Computed values

Within r²SCAN+rVV10, Cs₂ThPuS₄ (P2/m, no. 10) is found to have an intraband plasma frequency of 0.95 eV, an rms band velocity at the Fermi level of 1.64 ×10⁵ m/s, a ρ·λ of 109 ×10⁻¹⁶ Ω m², a smallest principal plasma frequency of 0.45 eV, a largest principal value of ω_p of 1.16 eV and a ρ_0λ along the best axis of 73.1 ×10⁻¹⁶ Ω m². Ti₂AlC (R3m, no. 160) was studied in r2SCAN (remark: metallic, and in good metals electrons carry most of the heat), where its electronic thermal conductivity κ_e at 300 K estimated using the Wiedemann-Franz law equals 52 W/m·K, its B/G equals 1.23, its longitudinal sound velocity equals 8.66 km/s, its transverse elastic wave velocity v_t equals 5.41 km/s, its v_m equals 5.96 km/s, its T_D equals 738 K and its amorphous limit of the lattice thermal conductivity equals 1.9 W/m·K. In the lab, Ti2AlC (211 MAX phase, P63/mmc) shows a transverse speed of sound of 5400 m/s and a Debye temperature of 741 K (from elastic constants). In the lab, Ti2AlC (P63/mmc) shows a longitudinal speed of sound of 8.59 km/s (polycrystal, resonant ultrasound spectroscopy). BaGeWO₆ (P3̄1c, no. 163) was studied in r2SCAN, where its minimum germanium–oxygen bond distance d_min equals 1.90 Å, its minimum tungsten–oxygen bond distance d_min equals 1.92 Å and its minimum barium–oxygen bond distance d_min equals 2.71 Å. Within r2SCAN, LaYGe₂ (Amm2, no. 38) is found to have an elastic tensor component C11 of 129 GPa, an elastic tensor component C12 of 63.6 GPa, an elastic tensor component C13 of 24.6 GPa, an elastic tensor component C22 of 134 GPa, an elastic tensor component C23 of 46.1 GPa and an elastic tensor component C33 of 145 GPa.